First-principles data

formula & space group & case & experiment & theory & remark & result \\
\hline
FeS$_{6}$V$_{2}$ & C2/m & [010] axis strained uniaxially by +1% & - & r²SCAN+D3(BJ) & - & a 14.78 Å; length of lattice vector b 3.214 Å; unit-cell edge length c 6.846 Å; ρ$_{calc}$ 3.812 g/cm^3; mean nearest-neighbour distance 2.249 Å; shortest bond length from V to its first coordination sphere 2.172 Å \\
Ca$_{2}$SrTe$_{4}$Y & P2/m & - & - & r2SCAN & - & a 7.811 Å; length of lattice vector b 4.498 Å; unit-cell edge length c 7.850 Å; ρ$_{calc}$ 4.894 g/cm^3; mean nearest-neighbour distance 3.164 Å; angle β between the conventional lattice vectors a and c 109.3 deg \\
ScSbS & P4/nmm & +1.5% uniaxial strain along [001] & - & r2SCAN & - & a 3.984 Å; unit-cell edge length c 8.337 Å; ρ$_{calc}$ 4.989 g/cm^3; mean nearest-neighbour distance 2.654 Å; shortest bond length from Sc to its first coordination sphere 2.572 Å; maximum first-shell Sc–neighbour separation r$_{max}$ 3.282 Å \\
Ag$_{2}$Ga$_{2}$S$_{5}$Zn & Cm & biaxial ε$_{∥}$ = -0.5%, (001) plane & - & r2SCAN & - & a 19.98 Å; length of lattice vector b 3.755 Å; unit-cell edge length c 5.839 Å; ρ$_{calc}$ 4.599 g/cm^3; mean nearest-neighbour distance 2.320 Å; shortest bond length from Ag to its first coordination sphere 2.504 Å \\
ordered Sn$_{0.5}$Ge$_{0.5}$Se$_{0.25}$Te$_{0.75}$ & Cm & - & - & PBEsol & - & a 14.24 Å; length of lattice vector b 4.249 Å; unit-cell edge length c 7.407 Å; ρ$_{calc}$ 6.340 g/cm^3; mean nearest-neighbour distance 2.826 Å; angle β between the conventional lattice vectors a and c 99.14 deg \\
Ge$_{5}$Si$_{6}$Sn$_{3}$ & Cm & - & - & r2SCAN & - & a 13.47 Å; length of lattice vector b 4.056 Å; unit-cell edge length c 12.21 Å; ρ$_{calc}$ 4.444 g/cm^3; mean nearest-neighbour distance 2.442 Å; angle β between the conventional lattice vectors a and c 96.02 deg \\
ordered AlAs$_{0.4}$Sb$_{0.6}$ & R-3m & - & - & r2SCAN & - & a 3.845 Å; unit-cell edge length c 49.95 Å; ρ$_{calc}$ 5.063 g/cm^3; mean nearest-neighbour distance 2.723 Å; shortest bond length from Al to its first coordination sphere 2.642 Å; maximum first-shell Al–neighbour separation r$_{max}$ 2.899 Å \\
PSb$_{2}$Te$_{3}$ & Cm & [001] axis strained uniaxially by -0.5% & - & r²SCAN+D3(BJ) & - & a 49.18 Å; length of lattice vector b 4.142 Å; unit-cell edge length c 7.165 Å; ρ$_{calc}$ 6.036 g/cm^3; mean nearest-neighbour distance 2.773 Å; shortest bond length from P to its first coordination sphere 2.533 Å \\
TaVNi6 & Pmm2 & +2.4% biaxial strain in the (010) plane & - & r2SCAN & - & a 4.239 Å; length of lattice vector b 4.931 Å; unit-cell edge length c 4.533 Å; ρ$_{calc}$ 10.24 g/cm^3; mean nearest-neighbour distance 2.438 Å; shortest bond length from Ni to its first coordination sphere 2.405 Å \\
NiPtTe$_{10}$ & C2/m & biaxial ε$_{∥}$ = -2%, (001) plane & - & r2SCAN & - & a 10.20 Å; length of lattice vector b 7.977 Å; unit-cell edge length c 9.793 Å; ρ$_{calc}$ 7.373 g/cm^3; mean nearest-neighbour distance 2.706 Å; shortest bond length from Ni to its first coordination sphere 2.613 Å \\
Cu$_{2}$GeTe$_{4}$Zn & I-4 & [001] axis strained uniaxially by +1.5% & unstrained Cu2GeTe4Zn (stannite, I-42m): density 6.067 g/cm³ (300 K, X-ray) & r2SCAN & - & a 5.991 Å; unit-cell edge length c 12.17 Å; ρ$_{calc}$ 5.895 g/cm^3; mean nearest-neighbour distance 2.584 Å; shortest bond length from Te to its first coordination sphere 2.560 Å; maximum first-shell Te–neighbour separation r$_{max}$ 2.650 Å \\
HfO$_{6}$ScTa & P-31c & biaxial ε$_{∥}$ = -2.25%, (0001) plane & - & HSE06 & - & a 5.139 Å; unit-cell edge length c 9.292 Å; ρ$_{calc}$ 7.819 g/cm^3; mean nearest-neighbour distance 2.002 Å; shortest bond length from Ta to its first coordination sphere 1.974 Å; maximum first-shell Ta–neighbour separation r$_{max}$ 1.974 Å \\
Bi$_{3}$NiPt & P2$_{1}$/m & pressurized to 2 GPa & - & r2SCAN & - & a 7.557 Å; length of lattice vector b 4.012 Å; unit-cell edge length c 7.591 Å; ρ$_{calc}$ 12.80 g/cm^3; mean nearest-neighbour distance 2.719 Å; shortest bond length from Pt to its first coordination sphere 2.796 Å \\
cobalt monoxide & P6$_{3}$mc & - & CoO (NaCl structure, Fm-3m): density 6.438 g/cm³ & PBEsol & not the ground state; doubtful & a 2.702 Å; unit-cell edge length c 5.848 Å; ρ$_{calc}$ 6.732 g/cm^3; mean nearest-neighbour distance 1.859 Å \\
BaSiZn & P6$_{3}$/mmc & - & a = 4.387, c = 9.683 Å (diffraction) & PBEsol & - & a 4.301 Å; unit-cell edge length c 9.695 Å; ρ$_{calc}$ 4.935 g/cm^3; mean nearest-neighbour distance 2.812 Å \\
CdI$_{3}$Li & C2/m & - & - & r²SCAN+D3(BJ) & - & a 14.49 Å; length of lattice vector b 4.300 Å; unit-cell edge length c 11.85 Å; ρ$_{calc}$ 4.509 g/cm^3; mean nearest-neighbour distance 2.808 Å; angle β between the conventional lattice vectors a and c 93.96 deg \\
ordered In$_{0.4}$Ga$_{0.6}$As & Imm2 & - & - & HSE06 & - & a 4.128 Å; length of lattice vector b 20.73 Å; unit-cell edge length c 5.841 Å; ρ$_{calc}$ 5.406 g/cm^3; mean nearest-neighbour distance 2.490 Å \\
AgCo$_{7}$ & Fmm2 & biaxial ε$_{∥}$ = +3%, (001) plane & - & PBEsol & - & a 5.165 Å; length of lattice vector b 8.363 Å; unit-cell edge length c 8.541 Å; ρ$_{calc}$ 9.370 g/cm^3; mean nearest-neighbour distance 2.448 Å; shortest bond length from Ag to its first coordination sphere 2.483 Å \\
TiNi2Zn & P4/mmm & - & - & r2SCAN & - & a 2.996 Å; unit-cell edge length c 5.567 Å; ρ$_{calc}$ 7.662 g/cm^3; mean nearest-neighbour distance 2.535 Å \\
AsHSr & R3m & biaxial ε$_{∥}$ = -0.75%, (0001) plane & - & HSE06 & - & a 4.734 Å; unit-cell edge length c 10.27 Å; ρ$_{calc}$ 4.087 g/cm^3; mean nearest-neighbour distance 1.943 Å; shortest bond length from As to its first coordination sphere 1.544 Å; maximum first-shell As–neighbour separation r$_{max}$ 1.544 Å \\
CuHfIn & P-62m & - & - & r2SCAN & - & a 6.805 Å; unit-cell edge length c 4.034 Å; ρ$_{calc}$ 10.99 g/cm^3; mean nearest-neighbour distance 2.678 Å; shortest bond length from Hf to its first coordination sphere 2.857 Å; maximum first-shell Hf–neighbour separation r$_{max}$ 3.531 Å \\
CoNi$_{5}$ & P4/mmm & biaxial ε$_{∥}$ = +0.5%, (001) plane & - & PBEsol & - & a 2.454 Å; unit-cell edge length c 10.39 Å; ρ$_{calc}$ 9.354 g/cm^3; mean nearest-neighbour distance 2.444 Å; shortest bond length from Co to its first coordination sphere 2.444 Å; maximum first-shell Co–neighbour separation r$_{max}$ 2.454 Å \\
AgF$_{6}$GaSn & P3 & biaxial ε$_{∥}$ = -1.5%, (0001) plane & - & r²SCAN+rVV10 & - & a 5.478 Å; unit-cell edge length c 4.415 Å; ρ$_{calc}$ 5.939 g/cm^3; mean nearest-neighbour distance 2.021 Å; shortest bond length from Sn to its first coordination sphere 2.412 Å; maximum first-shell Sn–neighbour separation r$_{max}$ 2.452 Å \\
Ni$_{4}$PdPt$_{2}$ & R3m & without spin polarization & - & PBEsol & - & a 2.647 Å; unit-cell edge length c 43.50 Å; ρ$_{calc}$ 13.80 g/cm^3; mean nearest-neighbour distance 2.510 Å \\
Hf$_{6}$Zn$_{7}$ & R-3m & - & - & r2SCAN & - & a 5.199 Å; unit-cell edge length c 28.67 Å; ρ$_{calc}$ 11.35 g/cm^3; mean nearest-neighbour distance 2.708 Å \\
Ta3WTi2C6 & P-3m1 & -1% uniaxial strain along [11-20] & - & r2SCAN & - & a 3.114 Å; unit-cell edge length c 15.27 Å; ρ$_{calc}$ 11.66 g/cm^3; mean nearest-neighbour distance 2.186 Å; shortest bond length from Ti to its first coordination sphere 2.180 Å; maximum first-shell Ti–neighbour separation r$_{max}$ 2.203 Å \\
Ag$_{2}$Si$_{2}$Sr & I4/mmm & biaxial ε$_{∥}$ = -1%, (001) plane & unstrained Ag2Si2Sr (I4/mmm): a = 4.383, c = 10.464 Å (X-ray powder diffraction); unstrained Ag2Si2Sr (ThCr2Si2 type, I4/mmm): density 5.94 g/cm³ (X-ray density, X-ray diffraction) & r2SCAN & - & a 4.346 Å; unit-cell edge length c 10.56 Å; ρ$_{calc}$ 5.984 g/cm^3; mean nearest-neighbour distance 2.638 Å; shortest bond length from Ag to its first coordination sphere 2.629 Å; maximum first-shell Ag–neighbour separation r$_{max}$ 2.629 Å \\
Ca$_{4}$O$_{5}$Zn & I4 & biaxial ε$_{∥}$ = +1%, (001) plane & - & HSE06 & - & a 7.481 Å; unit-cell edge length c 4.757 Å; ρ$_{calc}$ 3.813 g/cm^3; mean nearest-neighbour distance 2.265 Å; shortest bond length from Zn to its first coordination sphere 2.067 Å; maximum first-shell Zn–neighbour separation r$_{max}$ 2.281 Å \\
Sn$_{2}$SrTe$_{3}$ & Immm & - & - & PBEsol & - & a 4.536 Å; length of lattice vector b 6.399 Å; unit-cell edge length c 13.69 Å; ρ$_{calc}$ 5.918 g/cm^3; mean nearest-neighbour distance 3.175 Å \\
Bi$_{5}$InTi$_{3}$ & P6/mmm & - & - & r2SCAN & - & a 5.752 Å; unit-cell edge length c 9.027 Å; ρ$_{calc}$ 8.369 g/cm^3; mean nearest-neighbour distance 3.037 Å \\
GeRhSc & P-62m & [11-20] axis strained uniaxially by +1.6% & unstrained GeRhSc (P-62m): a = 6.672, c = 3.794 Å & r2SCAN & - & a 6.675 Å; unit-cell edge length c 3.815 Å; ρ$_{calc}$ 7.394 g/cm^3; mean nearest-neighbour distance 2.612 Å; shortest bond length from Rh to its first coordination sphere 2.511 Å; maximum first-shell Rh–neighbour separation r$_{max}$ 3.123 Å \\
Ni$_{2}$Si$_{3}$W & Pmc2$_{1}$ & - & - & r2SCAN & - & a 3.431 Å; length of lattice vector b 8.642 Å; unit-cell edge length c 5.183 Å; ρ$_{calc}$ 8.329 g/cm^3; mean nearest-neighbour distance 2.301 Å; shortest bond length from W to its first coordination sphere 2.500 Å \\